Computed values

According to rev-vdW-DF2, BTe in R-3m has a calculated energy band gap of 1.34 eV.
Experimentally, TiNiGe (Pnma) has a = 6.244, b = 3.747, c = 7.147 Å (powder, experimental cell quoted from ICSD 53862, on the paper's own axes) and a density of 7.11 g/cm³ (NiTiSi type, 293 K, X-ray density, X-ray diffraction). At the r2SCAN level, TiNiGe in Pnma shows a lattice parameter a of 6.229 Å, a lattice constant b of 3.724 Å, a lattice parameter c of 7.092 Å, a calculated density of 7.235 g cm⁻³, a mean NN distance of 2.436 Å and a smallest first-neighbour distance of titanium of 2.603 Å.